Calculations on MgO2Zn (P4/mmm) (-3% uniaxial strain along [100]) with HSE06@PBE yield a calculated smallest direct gap of 4.569 eV. Experiment gives MgO2Zn (alloy, P63mc) a band gap of 4.5 eV (film).
Calculations on GaInPSb (R3m) with r2SCAN yield an electronic density of states near the Fermi level (within about 0.2 eV) of 0.113 states/eV per atom.
With SevenNet-l3i5 (machine-learned potential), we obtain for HfTi2VO8 (Pmmm) an atomic volume of 11.1 Å³ per atom.
Calculations on γ′-NNi4 (+1% biaxial strain in the (110) plane) with PBE yield a calculated band gap of 0.00 eV.
With PET-OMat-S (machine-learned potential), we obtain for AgNi2Te4 (Fd-3m) a minimum optical phonon frequency ω_min at the Γ point (imaginary modes negative) of 59.55 cm⁻¹.
With PBEsol, we obtain for AuCuSn2 (P-3m1) a minimum optical phonon frequency ω_min at the Γ point (imaginary modes negative) of 85.73 cm⁻¹.
Calculations on FRb (Fm-3m) (+1% uniaxial strain along [110]) with PET-MAD-S 1.6 (machine-learned potential) yield an atomic volume of 22.3 Å³ per atom. Experiment gives unstrained FRb (Fm-3m) a volume of 22.43 Å³/atom (diffraction).
With PET-OMAD-S (machine-learned potential), we obtain for BN2Sc (P4/mmm) an atomic volume of 9.1 Å³ per atom.
With r2SCAN, we obtain for a sheet of Sn2S3Se a lattice parameter a of 3.713 Å, a lattice constant b of 6.423 Å, an average nearest-neighbor distance of 2.597 Å and a thickness between the outermost atoms of 3.069 Å.
With PBE, we obtain for Pb6SSe5 (Cm) an electron band mass of 0.24 m0.
Calculations on Ru5Pt3 (P-6m2) (+2% biaxial strain in the (0001) plane) with vdW-DF-C09 yield a calculated band gap of 0.00 eV.
Calculations on hcp Cr (P63/mmc) with PBE yield an electronic density of states near the Fermi level (within about 0.2 eV) of 1.594 states/eV per atom, a mean Fermi speed of 3.106 10⁵ m/s and an energy relative to bcc of 410.4 meV/atom.
With mBJ, we obtain for O9PbSr3Zr2 (P4/mmm) a calculated smallest direct gap of 2.494 eV.
Calculations on Al2Li3 (R-3m) (+3.6% biaxial strain in the (11-20) plane) with r2SCAN (remark: doubtful) yield a unit cell dimension c of 14.63 Å. Measurements on unstrained Al2Li3 (R-3m) find a = 4.482, c = 14.18 Å (powder X-ray diffraction).
With r2SCAN, we obtain for O2SnZn (P4mm) a directional harmonic mean hole mass ⟨1/mh*⟩⁻¹ of 1.299 m0.
With WC, we obtain for CdF3Rb (Pm-3m) (-2.25% biaxial strain in the (110) plane) a strain energy per atom of 5.670 meV/atom and an average in-plane stress (σxx + σyy)/2 (tensile > 0) of -2.397 GPa.
With LDA, we obtain for LaO6Sc2Y (Cm) an atomic volume of 12.7 Å³ per atom.
Calculations on FeNiS4 (P2/m) (+1% uniaxial strain along [100], other dimensions held) with LDA yield a calculated band gap of 0.00 eV.
With PBEsol, we obtain for Al3C4Hf2 (P6_3/mmc) an atomic volume of 11.6 Å³ per atom.
With PBEsol, we obtain for AlGa2InO6 (R3) (-3% uniaxial strain along [11-20], other dimensions held) an average nearest-neighbor distance of 1.907 Å, a distance from gallium to the closest atom in its first coordination shell of 1.909 Å and a longest Ga–neighbour distance in the first coordination sphere of 2.104 Å.
With MS2, we obtain for a two-dimensional (2D) nanosheet of In6SSe5 (+2% biaxial strain in its plane) an electron affinity of 4.51 eV.
With r2SCAN, we obtain for LiMoSe2 (R-3m) an electronic density of states near the Fermi level (within about 0.2 eV) of 0.760 states/eV per atom and a mean Fermi speed of 3.172 10⁵ m/s.
Calculations on AgGaLiPt (F-43m) with PBEsol yield a lattice parameter a of 6.191 Å, a ρ of 10.63 g/cc and an average nearest-neighbor distance of 2.681 Å.
With PBEsol, we obtain for HfZr2SnO8 (Amm2) (+6.75% shear strain between [001] and [100]) an electron band mass of 0.54 m0.